crystal; space group; case; method; remark; result; experiment
Sc5PtIn4; P4/mmm; (110) surface, 9.2 Å film; r2SCAN; -; γ_surf 1.03 J m-2; -
PdPt2Al; #123; -; EAM (force field); -; "GH 58.71 GPa; polycrystalline Young's modulus (Hill) 162.3 GPa; enthalpy of mixing ΔH_mix from the Pm-3m end members Pt3Al and Pd3Al 19.74 meV atom⁻¹; VRH Poisson's ratio 0.382; longitudinal wave speed cL in a polycrystal 4.597 km s⁻¹; S-wave velocity of the polycrystalline material 2.008 km s⁻¹"; -
Y2Cu2O5; #12; -; r²SCAN+D3(BJ); -; ΔEf -2.44 eV atom⁻¹; Y2Cu2O5 (Pna21): formation enthalpy = -2210 kJ/mol (powder, 298.15 K)
Ho3CuSiS7; P63; neutral S vacancy (site 1 of 3), 24-atom cell, from the pure elements; MACE-MPA-0 (machine-learned potential); -; ΔEf 2.82 eV; -
dibarium silicide(010) slab; #62; 5.3 Å thick film; r2SCAN; doubtful: the result may have an error that comes from the set-up or the analysis; ionization energy 1.99 eV; -
TiNbNi2Zn2; -; (10-10)-oriented slab, approx. thickness 15 Å, Co instead of the outermost Ni; PBEsol; -; "average nearest-neighbor distance 2.457 Å; z_max − z_min of the atomic positions 13.65 Å; nearest-neighbour distance from a substitution site to the rest of the slab 2.327 Å"; -
InBiSe2(11-20) slab; #160; 4.2 Å thick film; HLE17; -; ionization energy 5.84 eV; -
ordered PbS0.75Se0.25(010) slab; #11; 8.4 Å thick film; r2SCAN; -; γ_surf 0.27 J m-2; -